Computed values

When VTi4CN4 (space group R3m, #160) is calculated with SCAN, the V/N is 9 Å^3/atom.
We ran PET-OMAD-S (machine-learned potential) on ReNbSi4 (space group C2/m, #12) (+0.8% isotropic strain within the (001) plane) and found that its V/N is 14 Å^3/atom.
When CdZn5S6 (space group P3m1) (-1.5% biaxial strain in the (0001) plane) is calculated with MACE-MPA-0 (machine-learned potential), the V/N is 21 Å^3/atom.
Measurements on HfB2 (P6/mmm) at ambient pressure find a volume of 9.90 Å³/atom (diffraction). When hexagonal HfB2 (under 8 GPa) is calculated with PET-OMAD-S (machine-learned potential), the V/N is 9 Å^3/atom.
We ran r2SCAN on AuIn2Sb3 (space group P-3m1, #164) and found that its V/N is 27 Å^3/atom.
We ran r2SCAN+rVV10 on SnGe5C2 (space group P3m1, #156) and found that its V/N is 20 Å^3/atom.
When AlB3N4 (space group Imm2, #44) (under 1.5 GPa) is calculated with r2SCAN+D4, the V/N is 10 Å^3/atom.
We ran r2SCAN on InSc5N6 (space group P2/m, #10) (-1% [010] uniaxial strain) and found that its V/N is 12 Å^3/atom.
We ran PBE on NiHI (space group P63/mmc, #194) and found that its V/N is 18 Å^3/atom.
We ran PBE+D3(BJ) on MoNbS4 (space group P-3m1, #164) and found that its V/N is 18 Å^3/atom.
When Co2Ru (space group C2/m, #12) is calculated with PBE, the V/N is 12 Å^3/atom.
Measurements on unstrained TiO2 (P42/mnm) find a volume of 10.41 Å³/atom (diffraction). When TiO2 (space group Pnma, #62) (-4.5% isotropic strain within the (001) plane) is calculated with MACE-MPA-0 (machine-learned potential), the V/N is 17 Å^3/atom.